Simulation summary

| crystal | symmetry | case | observed | functional | mean atomic volume [A^3/atom] |
|---|---|---|---|---|---|
| m-LaNbO4 | - | uniaxially strained by +1.6% along [001] | unstrained LaNbO4 (C2/c): volume = 13.95 Å³/atom (diffraction) | WC | 14 |
| beta-NiMn | - | uniaxially strained by +3% along [001] | unstrained NiMn (Pm-3m): volume = 13.23 Å³/atom (diffraction) | r2SCAN | 12 |
| WNbC | P-3m1 | - | - | r2SCAN | 13 |
| In2Al3P2Sb3 | R3m | - | - | PBEsol | 28 |
| MgCd5S4Se2 | Cm | - | - | AM05 | 26 |
| AgHg2BTe4 | I-4 | - | - | HSE06 | 30 |
| AgCuGa2O4 | P-6m2 | (0001) in-plane biaxial strain of -3.6% | - | PBEsol | 11 |
| BaMgO2 | P3121 | - | - | HSE06 | 17 |
| TiPtSe4 | P-3m1 | - | - | optB88-vdW | 23 |
| Pb4SSe2Te | R3m | - | - | PBE0 | 30 |
| Hf2SnGeO8 | C222 | - | - | SCAN+rVV10 | 13 |
| Zr3RuAl3Sn2 | P-62m | - | - | r2SCAN | 19 |
| Ag2CdSnSe4 | I-42m | - | - | rev-vdW-DF2 | 29 |
| BaSr2V2O8 | R3m | - | - | PBEsol | 14 |
| PbO2 | I41/amd | - | PbO2 (P42/mnm): volume = 13.88 Å³/atom (diffraction) | HSE06 | 16 |
| ScAsSe3 | P21/m | - | - | PBEsol | 24 |
| WRu2Pd | P4/mmm | - | - | SevenNet-0 (machine-learned potential) | 15 |
| CsCaP | P4/nmm | (001) in-plane biaxial strain of +0.5% | - | PET-OMat-S (machine-learned potential) | 36 |
| hexagonal Ga2S3 | P61 | (11-20) in-plane biaxial strain of +1% | unstrained Ga2S3 (Cc): volume = 21.34 Å³/atom (294 K, diffraction) | PET-OMat-S (machine-learned potential) | 23 |
| PdNiGe | P4/nmm | - | - | LDA | 13 |
| Mg2CdHg2Te5 | R3m | - | - | PBEsol | 34 |
| RbTlI2 | R3m | - | - | r²SCAN+SOC | 47 |
| V2O5 | P-1 | at 12 gigapascals | V2O5 (Pmmn) at ambient pressure: volume = 12.65 Å³/atom (diffraction) | optB86b-vdW | 11 |
| Ru2IrNi2Al5 | P4mm | uniaxially strained by -3% along [100] | - | PBEsol | 13 |
| LiCd2GaS4 | I-42m | - | - | HSE03 | 23 |
| ScGaAl2O6 | R3m | - | - | r2SCAN | 10 |
| Ga7NAs6 | R3 | - | - | r²SCAN+D3(BJ)-ATM | 20 |
| Ba2AlTaO6 | Fm-3m | at 4 GPa | - | r²SCAN+D3(BJ)-ATM | 12 |
| Cs2CaH2F2 | I4/mmm | at 4 gigapascals | - | r2SCAN | 20 |
| WGe5C6 | C222 | at 12 gigapascals | - | r²SCAN+SOC | 12 |
| Na2LiWO3F3 | R3 | - | - | PBEsol | 12 |
| SrCaSn2O6 | Imm2 | - | - | r²SCAN+D3(BJ) | 13 |